Simulation summary

K2Cu2TiS4 (space group C222, #21)
functional: r2SCAN+rVV10
total magnetic moment per atom: 0.00 Bohr magnetons per atom

CuHg2Cl6 (space group Ibam, #72)
functional: a learned potential, which relaxed it where DFT didn't
volume of the structure optimised with an ML potential alone: 27.66 Å^3/atom
ML-potential formation energy at its own relaxed geometry: -0.724 eV per atom
distance to the convex hull for the structure optimised solely with a machine-learnt potential: 48 meV atom⁻¹

thallium(I) fluoride (space group Pbcm, #57)
functional: r2SCAN+rVV10
density ρ: 9.07 g/cm^3
E_hull (compound itself excluded from the hull): -239 meV atom⁻¹
cohesion energy: 3.51 eV per atom
experiment: density 8.36 g/cm³ (orthorhombic), cohesive energy 582 kJ/mol (heats of formation)

lutetium cobaltite (space group P-3m1, #164)
functional: r2SCAN+U
cell volume per atom: 11.8 Å^3/atom
experiment: LuCoO3 (Pnma): volume 10.01 Å³/atom (diffraction)